Computed values

Sc3RuGa2Al3 (space group P-62m) was studied in PBEsol, where its ΔEf equals -0.68 eV atom⁻¹. Within PBEsol, MgZnGe3O8 (space group Cm) is found to have a ΔEf of -1.87 eV atom⁻¹. Y6AsSe5 (space group C2/m) was studied in PET-OMAD-S (machine-learned potential), where its volume equals 23.1 A^3/atom. The (110) face of barium strontium cadmium arsenide BaSrCdAs2 (space group Cmc2_1) (8.7 Å film) was studied in CHGNet 0.3.0+D3(BJ) (machine-learned potential), where its γ_surf equals 0.66 J/m2. Within PBEsol, As incorporated on the Te sublattice in MgCu2GeTe4 (space group I-42m) (25% As) is found to have a theoretical ε(lowest unoccupied) − ε(highest occupied) of 0.000 eV. MnTe2 (manganese ditelluride) (space group Cmcm) was studied in HSE06, where its density of electronic states g(E) within roughly 0.4 eV on either side of the Fermi level equals 0.212 states/eV per atom and its maximum local spin moment equals 4.079 μB. As measured, MnTe2 (pyrite, Pa-3) has an ordered moment of 5 μB (for Mn). Cu4TlIn3Te8 (space group C2) was studied in SevenNet-l3i5 (machine-learned potential), where its Voigt–Reuss–Hill shear modulus equals 15.77 GPa, its modulus of elasticity (Hill average) equals 42.17 GPa, its highest Γ-point phonon frequency of the simulation cell equals 166.8 cm⁻¹, its mixing enthalpy with respect to I-42d CuInTe2 and I-42d CuTlTe2 equals -2.468 meV atom⁻¹, its polycrystalline Poisson's ratio ν (Hill average) equals 0.337 and its longitudinal wave velocity of the polycrystalline aggregate equals 3.269 km s⁻¹. a (001)-oriented intermetallic Mn6Co5Ni surface (space group Immm) (12.0 Å film) was studied in HISS (remark: doubtful: it includes the strain energy of another functional's geometry), where its γ_surf equals 0.84 J/m2. GeSi6C6Sn (space group Cm) was studied in OFR2, where its density of electronic states g(E) within roughly 0.4 eV on either side of the Fermi level equals 0.077 states/eV per atom. a (11-20)-oriented intermetallic Ag2GaAl4 surface (space group R-3m) (4.5 Å film) was studied in MS-PBEl, where its density of electronic states g(E) within roughly 0.2 eV on either side of the Fermi level equals 0.343 states/eV per atom. Ru4Al3Ge3 (space group Cmmm) was studied in r2SCAN, where its D_calc equals 8.460 g/cm^3, its mean NN distance equals 2.557 Å, its lattice parameter a equals 4.436 Å, its unit-cell parameter b equals 14.10 Å, its c-axis lattice parameter equals 4.412 Å and its average distance between Al and its 14 nearest neighbours equals 2.794 Å. Within HISS, a (001)-oriented scheelite-type scandium orthovanadate surface (7.9 Å film) is found to have a theoretical smallest direct gap of 4.882 eV. Experiment gives bulk ScVO4 (I41/amd) an optical gap of 3.49 eV (77 K, lowest band of the luminescence excitation spectrum). Within OFR2, the manganese tin selenide MnSn4Se5 (space group I4) is found to have a magnetic moment of 0.50 μB/atom. Within vdW-DF2, a neutral Nb-on-Br antisite (site 1 of 3) in Cs5Nb2S4Br9 (space group Immm) (40-atom cell, from the pure elements) (remark: doubtful: it includes the strain energy of another functional's geometry) is found to have a defect formation enthalpy ΔHf of 9.01 eV. Within r2SCAN, Mg6IrZn (space group I4/mmm) is found to have a density of electronic states g(E) within roughly 0.4 eV on either side of the Fermi level of 0.291 states/eV per atom. Within HSE03, a sheet of Hf2TaS3Te3 (space group Cm) (2 layers) is found to have a density of electronic states g(E) within roughly 0.2 eV on either side of the Fermi level of 0.357 states/eV per atom. a (101)-oriented BaCaAsF surface (space group P4/nmm) (8.4 Å film) was studied in HSE06 (remark: doubtful: the cells may differ in a second way, such as a distortion that only some of them made, so their differences needn't come from the stated change), where its valence band maximum below the vacuum level equals 3.74 eV. a (010)-oriented intermetallic W3Ag surface (space group Immm) (6.6 Å film) was studied in optB88-vdW, where its theoretical E_gap equals 0.00 eV. the magnesium cadmium zinc sulfide MgCdZnS3 (space group Imm2) was studied in PET-OMat-S+D3(BJ) (machine-learned potential) (remark: without LO-TO splitting), where its maximum zone-center phonon frequency (no LO-TO splitting) equals 374 cm⁻¹. Within PET-OMat-S (machine-learned potential), Zn incorporated on the Al sublattice (6-fold site) in magnesium gallium aluminum oxide MgGaAlO4 (space group Cm) (1 in 8) is found to have a substitution energy E_sub of 5.12 eV. N substituting for O (4-fold site) in SrAuO2 (space group C2/m) (1 in 12) was studied in HSE06, where its theoretical largest spacing between adjacent energy levels near the Fermi level equals 2.228 eV, its theoretical ε(lowest unoccupied) − ε(highest occupied) equals 2.228 eV, its total spin magnetic moment of the cell equals 1 μB and its maximum local spin moment equals 0.637 μB. a (010)-oriented intermetallic Fe2Rh2Pt5 surface (space group Fmmm) (11.4 Å film) was studied in BEEF-vdW (remark: doubtful: it includes the strain energy of another functional's geometry), where its γ_surf equals 1.80 J/m2. As incorporated on the Sb sublattice in calcium platinum antimonide CaPtSb (space group Pnma) (12.5% As) was studied in HISS, where its density of electronic states g(E) within roughly 0.4 eV on either side of the Fermi level equals 0.306 states/eV per atom. Within HSE06, the (11-20) surface of ScIn3GaN5 (space group R3m) (6.9 Å film) is found to have a theoretical E_gap of 1.80 eV. A neutral Pd-on-Al antisite in intermetallic Pd9Al2Bi (space group P4/mmm) (48-atom cell) was studied in r2SCAN, where its density of electronic states g(E) within roughly 0.4 eV on either side of the Fermi level equals 0.622 states/eV per atom. Within r2SCAN+D3(BJ)-ATM, a (110)-oriented intermetallic TiVRhGa surface (space group F-43m) (4.3 Å film) is found to have a work function φ of 4.35 eV. Within PBEsol, Pt incorporated on the Rh sublattice in intermetallic NbRh (space group P4/mmm) (1 in 16) is found to have a substitution energy E_sub of -0.62 eV. GeSi5 (space group P2_1/m) was studied in PBEsol, where its theoretical E_gap equals 0.44 eV. Within AM05, the (100) surface of KAgF3 (space group Pnma) (12.3 Å film) is found to have a density of electronic states g(E) within roughly 0.2 eV on either side of the Fermi level of 0.243 states/eV per atom. the hafnium molybdenum nitride Hf5MoN6 (space group P-62m) was studied in PET-OMat-S (machine-learned potential), where its softest optical mode frequency at q = 0 (negative if unstable) equals 119.5 cm⁻¹. Within HSE06, the cerium cobalt germanide CeCo2Ge2 (space group I4/mmm) is found to have a maximum local spin moment of 0.923 μB. Ta incorporated on the W sublattice in molybdenum tungsten oxide MoWO6 (space group P4mm) (1 in 4) was studied in WC (remark: doubtful: it includes the strain energy of another functional's geometry), where its substitution energy E_sub equals -0.36 eV.